Formula & Symmetry & Case & Method & Remark & Result & experiment \\
\hline
Cd2S3Se3Zn4 & P3m1 & (10-10)-plane biaxial strain: -0.5% & GGA-PBEsol & - & energy relative to the unstrained cell 0.383 meV/atom; mean in-plane stress, positive in tension -0.547 GPa & - \\
pyrochlore O7Sc2Si2 & Fd-3m & (111)-plane biaxial strain: -1% & rigid-ion Morse (force field) & - & volume 9.7 Å³/atom & unstrained O7Sc2Si2 (C2/m): volume 11.47 Å³/atom (diffraction) \\
Ir3Ti & P6_3/mmc & - & r2SCAN+SOC & - & volume 14.3 Å³/atom & Ir3Ti (Pm-3m): volume 14.36 Å³/atom (diffraction) \\
HgIn2LaSi & I4mm & - & PET-OMat-S (machine-learned potential) & - & volume 25.6 Å³/atom & - \\
Cd2HgZnTe4 & R3m & - & r2SCAN meta-GGA & without LO-TO splitting & top optical phonon 179 cm-1 & - \\
AuCu2In & P4/mmm & - & DFT-LDA & - & volume 14.6 Å³/atom & - \\
Ag2Al4CuIr & P3m1 & - & HSE06 hybrid DFT & - & elastic constant C33 177.8 GPa; elastic constant C44 32.73 GPa; Poisson's ratio (Hill average) 0.358; longitudinal speed of sound in a polycrystal 4.763 km/s; transverse speed of sound in a polycrystal 2.237 km/s; elastic Debye temperature 298.7 K & - \\
B2NP & I-42d & - & r2SCAN meta-GGA & - & lattice constant a 4.115 Å; lattice constant c 8.123 Å; density 3.216 g/cm³; mean distance to the nearest neighbour 1.715 Å; shortest distance from B to its first shell of neighbours 1.644 Å; longest distance from B to its first shell of neighbours 1.644 Å & - \\
C2Nb2Zr & R-3m & - & DFT-LDA & doubtful: it includes the strain energy of another functional's geometry & energy of formation -0.72 eV/atom & - \\
MoNi2Pt & I-4m2 & - & WC & - & density of states within about 0.2 eV of the Fermi level 0.791 states/eV per atom; mean Fermi velocity 3.039 10⁵ m/s & - \\
SrAgIn & Imm2 & - & GGA-PBEsol & - & volume 26.5 Å³/atom & - \\
ordered CdS0.25Se0.75 & R3m & (0001)-plane biaxial strain: +2% & Stillinger-Weber (force field) & without LO-TO splitting & top optical phonon 349 cm-1 & - \\
ordered ScSb0.2As0.8 & Immm & - & SCAN & - & density of states within about 0.2 eV of the Fermi level 0.130 states/eV per atom & - \\
Ga3In3P4Sb2 & Cm & - & HSE06 hybrid DFT & - & calculated band gap 0.73 eV & - \\
Ca2PbWO6 & C2/m & - & r2SCAN+rVV10 & - & energy of formation -2.58 eV/atom & - \\
AgAl4Co4Cu & Pm & - & optB86b-vdW & - & density of states within about 0.4 eV of the Fermi level 0.852 states/eV per atom; spin polarisation near the Fermi level -28.55 %; largest spin moment on one atom 0.909 μB & - \\
AlP & P4_2/mnm & - & GFN1-xTB (tight binding) & - & lowest optical phonon at the zone centre (negative if imaginary) 46.88 cm⁻¹ & - \\
ordered Al2CS0.5Se0.5 & I-4 & +1.8% shear deformation between [100] and [001] & r2SCAN meta-GGA & - & mean distance to the nearest neighbour 2.076 Å; shortest distance from Se to its first shell of neighbours 2.457 Å; longest distance from Se to its first shell of neighbours 2.478 Å & - \\
BaPdZnGa & R3m & - & PET-MAD-S 1.6 (machine-learned potential) & - & elastic constant C44 13.02 GPa; Poisson's ratio (Hill average) 0.335; longitudinal speed of sound in a polycrystal 3.538 km/s; transverse speed of sound in a polycrystal 1.764 km/s; elastic Debye temperature 203.2 K & - \\
HfRh4Zn2Al & P4/mmm & - & r2SCAN meta-GGA & - & density 10.97 g/cm³; mean distance to the nearest neighbour 2.618 Å; lattice constant a 4.290 Å; lattice constant c 6.148 Å; mean distance from the Al site to its 8 nearest neighbours 2.596 Å & - \\
rhombohedral BaO3Ti & R3m & at 15 GPa & GGA-PBEsol & - & volume 11.7 Å³/atom & BaO3Ti (R3m) at ambient pressure: volume 12.84 Å³/atom (diffraction) \\
AlO4W & C2/m & +3% shear deformation between [100] and [010] & HSE06 hybrid DFT & - & calculated band gap 2.34 eV & - \\
Bi2O7Te2 & C2/m & - & r2SCAN+rVV10 & doubtful & mean electron mass 0.71 m_e & - \\
Ni2TeY2 & P-6m2 & - & HSEsol+SOC & - & volume 21.5 Å³/atom & - \\
Fe2LaSi & R-3m & - & MACE-MPA-0 (machine-learned potential) & - & elastic constant C44 16.17 GPa; Poisson's ratio (Hill average) 0.310; longitudinal speed of sound in a polycrystal 4.615 km/s; transverse speed of sound in a polycrystal 2.420 km/s; elastic Debye temperature 304.1 K & - \\
AgBaSn3 & I4mm & in the BaCuSn3 lattice & r2SCAN+rVV10 & - & density of states within about 0.2 eV of the Fermi level 0.211 states/eV per atom & - \\
GeIO6Sc & P312 & - & HSE06 hybrid DFT & doubtful: two programs disagree under PBEsol & lowest optical phonon at the zone centre (negative if imaginary) -93.70 cm⁻¹ & - \\
HgSSe2Zn2 & Cm & - & GGA-PBEsol & - & bulk modulus 64 GPa & - \\
eta-AuSn4 & Ccce & - & r2SCAN+D3(BJ) & - & volume 25.0 Å³/atom & AuSn4 (Aea2): volume 24.84 Å³/atom (diffraction) \\
Ca2SnTe3 & Immm & - & r2SCAN meta-GGA & - & calculated smallest direct gap 1.423 eV & - \\
In2Ga2S3Se & R3m & - & HLE16 & - & mean electronic relative permittivity 5.395; long-wavelength refractive index (mean over directions) 2.323 & - \\
GeKMg3P4Rb & P2 & - & GW (G₀W₀@HSE06) & - & calculated band gap 2.20 eV & - \\